Calculations on antifluorite dimagnesium stannide (space group Fm-3m) (on the lattice of Mg2Pb) with vdW-DF-cx yield a shear modulus (Hill average) of 28.34 GPa, a Young's modulus (Hill average) of 68.57 GPa, an elastic constant C11 of 71.76 GPa, an elastic constant C12 of 23.21 GPa, an elastic constant C44 of 31.42 GPa and a Poisson's ratio (Hill average) of 0.210. When unstrained Mg2Sn (Fm-3m) is measured, the shear modulus is 34.2 GPa (Voigt average from measured stiffnesses), the C11 is 82.4 GPa (300 K), the C12 is 20.8 GPa and the C44 is 36.6 GPa. Calculations on monoclinic Hg2SSe (space group Cm) with PET-OMAD-S (machine-learned potential) yield a shear modulus (Hill average) of 13.01 GPa, a Young's modulus (Hill average) of 36.04 GPa, a highest zone-centre vibration of the computed cell of 258.7 cm⁻¹, a Poisson's ratio (Hill average) of 0.386, a longitudinal speed of sound in a polycrystal of 2.979 km/s and a transverse speed of sound in a polycrystal of 1.285 km/s. With DFT-PBEsol, we obtain for BaSnS2 (space group R-3m) a shear modulus (Hill average) of 26.14 GPa, a Young's modulus (Hill average) of 67.33 GPa, an elastic constant C11 of 83.33 GPa, an elastic constant C12 of 29.15 GPa and an elastic constant C13 of 43.47 GPa. With GFN1-xTB (tight binding), we obtain for rock-salt gallium monophosphide (space group Fm-3m) a shear modulus (Hill average) of 35.69 GPa, a Young's modulus (Hill average) of 93.28 GPa, an energy relative to the zinc blende structure of 350.7 meV/atom, a Poisson's ratio (Hill average) of 0.307, a longitudinal speed of sound in a polycrystal of 5.340 km/s and a transverse speed of sound in a polycrystal of 2.819 km/s. Experiment gives GaP (F-43m) a shear modulus of 56.5 GPa, a Poisson's ratio of 0.31 (single crystal), a longitudinal speed of sound of 6.32 km/s (298 K) and a transverse speed of sound of 3.75 km/s. Experiment gives GaP (zincblende, F-43m) a Young's modulus of 142.9 GPa (isotropic polycrystal average). Calculations on CsRbClI (space group R3m) with PET-OMAD-S (machine-learned potential) yield a shear modulus (Hill average) of 5.54 GPa, a Young's modulus (Hill average) of 14.40 GPa, an elastic constant C11 of 18.79 GPa, an elastic constant C12 of 7.04 GPa, an elastic constant C13 of 10.07 GPa and an elastic constant C33 of 16.38 GPa. With DFT (r2SCAN), we obtain for zinc-blende InSb (space group F-43m) a shear modulus (Hill average) of 22.32 GPa, a Young's modulus (Hill average) of 57.04 GPa, an elastic constant C11 of 62.87 GPa, an elastic constant C12 of 32.79 GPa, an elastic constant C44 of 29.08 GPa and a Poisson's ratio (Hill average) of 0.278. When it is measured, the shear modulus is 24.2 GPa (zincblende, isotropic polycrystal average), the Young's modulus is 61.9 GPa (zincblende, isotropic polycrystal average), the C11 is 66.69 GPa (300 K, ultrasound), the C12 is 36.5 GPa (cubic), the C44 is 30.2 GPa (cubic, single crystal, 298 K) and the Poisson's ratio is 0.298 (isotropic average of measured elastic constants). With PET-OMat-S (machine-learned potential), we obtain for rhombohedral In5P2As3 (space group R3m) a shear modulus (Hill average) of 28.14 GPa, a Young's modulus (Hill average) of 71.42 GPa, an elastic constant C11 of 94.48 GPa, an elastic constant C12 of 32.57 GPa, an elastic constant C13 of 27.01 GPa and an elastic constant C33 of 102.2 GPa. Calculations on tetragonal BaTi2SnO6 (space group P4/mmm) with MACE-MPA-0+D3(BJ) (machine-learned potential) yield a shear modulus (Hill average) of 86.54 GPa, a Young's modulus (Hill average) of 224.0 GPa, an elastic constant C11 of 292.3 GPa, an elastic constant C12 of 123.8 GPa, an elastic constant C13 of 121.7 GPa and an elastic constant C33 of 316.6 GPa. With MACE-MPA-0+D3(BJ) (machine-learned potential), we obtain for monoclinic Sb4S3Te3 (space group C2/m) a shear modulus (Hill average) of 11.78 GPa, a Young's modulus (Hill average) of 31.03 GPa, a Poisson's ratio (Hill average) of 0.317, a longitudinal speed of sound in a polycrystal of 2.802 km/s, a transverse speed of sound in a polycrystal of 1.450 km/s and an elastic Debye temperature of 158.0 K. With PET-MAD-S 1.6 (machine-learned potential), we obtain for L12 Pt3Ga a shear modulus (Hill average) of 67.96 GPa, a Young's modulus (Hill average) of 184.4 GPa, an elastic constant C11 of 278.2 GPa, an elastic constant C12 of 181.9 GPa, an elastic constant C44 of 85.61 GPa and a Poisson's ratio (Hill average) of 0.356. With MACE-MPA-0 (machine-learned potential), we obtain for monoclinic CoPt2NiSi4 (space group Pm) a shear modulus (Hill average) of 79.05 GPa and a Young's modulus (Hill average) of 206.3 GPa. Calculations on hexagonal Zr4CdGeC2 (space group P-6m2) with PET-MAD-S 1.6 (machine-learned potential) yield a shear modulus (Hill average) of 60.44 GPa, a Young's modulus (Hill average) of 154.9 GPa, an elastic constant C11 of 230.1 GPa, an elastic constant C12 of 59.77 GPa, an elastic constant C13 of 66.28 GPa and an elastic constant C33 of 217.0 GPa. Calculations on CdZnSi2O6 (space group R3) with SevenNet-l3i5 (machine-learned potential) yield a shear modulus (Hill average) of 57.57 GPa, a Young's modulus (Hill average) of 148.4 GPa, an elastic constant C11 of 334.1 GPa, an elastic constant C12 of 135.5 GPa, an elastic constant C13 of 42.16 GPa and an elastic constant C33 of 121.0 GPa. With PET-OMat-S (machine-learned potential), we obtain for Sn (space group Fm-3m) a shear modulus (Hill average) of 7.54 GPa, a Young's modulus (Hill average) of 21.47 GPa, an elastic constant C11 of 51.66 GPa, an elastic constant C12 of 43.89 GPa and an elastic constant C44 of 11.73 GPa. Experimentally, Sn (I41/amd) has a Young's modulus of 55 GPa (298 K). Experimentally, Sn (body-centred tetragonal, I41/amd) has a shear modulus of 19 GPa. Calculations on hexagonal Pb3Si3N8 (space group P-6) with MACE-MPA-0 (machine-learned potential) yield a shear modulus (Hill average) of 34.08 GPa, a Young's modulus (Hill average) of 87.04 GPa, an elastic constant C11 of 100.5 GPa, an elastic constant C12 of 49.07 GPa, an elastic constant C13 of 27.67 GPa and an elastic constant C33 of 185.6 GPa. With PET-OMAD-S (machine-learned potential), we obtain for tetragonal GaBAs2 (space group P-4m2) a shear modulus (Hill average) of 57.23 GPa, a Young's modulus (Hill average) of 142.3 GPa, an elastic constant C11 of 178.8 GPa, an elastic constant C12 of 34.10 GPa, an elastic constant C13 of 61.25 GPa and an elastic constant C33 of 161.8 GPa.